Calculated properties

At the DFT (PBEsol) level, CaCd3O4 (Pm-3m) shows an E_form of -1.59 eV atom⁻¹.
At the DFT (PBE) level, AlZrC2 (R-3m, No. 166) shows an E_form of -0.08 eV atom⁻¹.
According to DFT (PBEsol), OsO2 (P42/mnm) has an E_form of -0.98 eV atom⁻¹. As measured, it has a formation enthalpy of -294.7 kJ/mol (298 K, Kubaschewski thermochemical tables).
At the DFT (PBE) level, TaTi2C3 (P-3m1, No. 164) shows an E_form of -0.90 eV atom⁻¹.
According to DFT-LDA, ScAu2Mg (Fm-3m, No. 225) has an E_form of -0.80 eV atom⁻¹.
At the optB88-vdW level, TaWMo (P3m1, No. 156) shows an E_form of -0.10 eV atom⁻¹.
At the DFT (r2SCAN) level, Pt2CuAl (P4/mmm, No. 123) shows an E_form of -0.75 eV atom⁻¹.
At the r²SCAN+rVV10 level, Rb2PdF6 (Fm-3m, No. 225) (remark: doubtful: it includes the strain energy of another functional's geometry) shows an E_form of -2.38 eV atom⁻¹.
According to DFT (r2SCAN), CdPb2S2Se (I4/mmm) has an E_form of -0.66 eV atom⁻¹.
According to DFT-LDA, B20 ruthenium monosilicide has an E_form of -0.67 eV atom⁻¹. Measurements on RuSi (phase not stated) find a formation enthalpy of -67 kJ/mol (298 K).
At the DFT-LDA level, HfTaC (R3m) shows an E_form of -0.61 eV atom⁻¹.
According to rSCAN, Ag3Rh (Pm-3m, No. 221) (remark: doubtful: it includes the strain energy of another functional's geometry) has an E_form of 0.22 eV atom⁻¹.